{"formula": "ScPt2Si (110) surface", "sg": "Cmcm, no. 63", "case": "film thickness 3.4 Å", "xc": "DFT-r2SCAN", "E_surf [J/m2]": 1.6}
{"formula": "Hf2Pt3Pd", "case": "(110) slab, thickness ≈ 7 Å", "xc": "DFT-HSE06", "calculated band gap E_g [eV]": 0.0}
{"formula": "Zr2IrPtSi2", "sg": "Pmn2_1, no. 31", "xc": "DFT-PBEsol", "atomic volume [Å³/atom]": 16}
{"formula": "CoNi2Al4 (0001) surface", "sg": "R-3m, no. 166", "case": "film thickness 6.5 Å", "xc": "HISS", "calculated band gap E_g [eV]": 0.0}
{"formula": "V5Se4", "sg": "I4/m, no. 87", "xc": "r2SCAN+SOC", "remark": "doubtful: it includes the strain energy of another functional's geometry", "formation energy from the elements [eV atom⁻¹]": -0.7}
{"formula": "ordered In0.6Ga0.4P", "sg": "I-4m2, no. 119", "xc": "DFT-HSE06", "atomic volume [Å³/atom]": 23}
{"formula": "In3Al3P5As", "sg": "P1", "case": "neutral P vacancy (site 4 of 5), 24-atom cell", "xc": "DFT-HSE06", "calculated largest energy gap near the Fermi level [eV]": 0.772, "calculated energy gap between occupied and unoccupied states [eV]": 0.000}
{"formula": "Mo2Rh3Co3", "sg": "P-6m2, no. 187", "xc": "SOGGA", "density of states within about 0.4 eV of the Fermi energy [states/eV per atom]": 0.872, "spin polarization ratio near the Fermi energy [%]": -3.27, "largest atomic spin magnetic moment [μ_B]": 0.718}
{"formula": "Pd2F5", "sg": "P-1, no. 2", "case": "Va_F⁰ (site 3 of 5), fluorine-rich, 28 atoms/cell", "xc": "DFT-PBEsol", "defect formation energy [eV]": 2.2}
{"formula": "Sr2Pd4Sn3As", "sg": "P-4m2, no. 115", "xc": "DFT-PBEsol", "density of states within about 0.4 eV of the Fermi energy [states/eV per atom]": 0.512}
{"formula": "Li4SrBi2", "sg": "R-3m", "case": "(11-20) surface, 7.2 Å film", "xc": "r2SCAN+rVV10", "calculated E_g (direct) [eV]": 0.759}
{"formula": "PdSn4", "sg": "P4/nbm, no. 125", "xc": "DFT-HSE06", "remark": "doubtful: it includes the strain energy of another functional's geometry", "formation energy from the elements [eV atom⁻¹]": -0.2, "lab value": "PdSn4 (Ccce): formation enthalpy -0.2798 eV/atom"}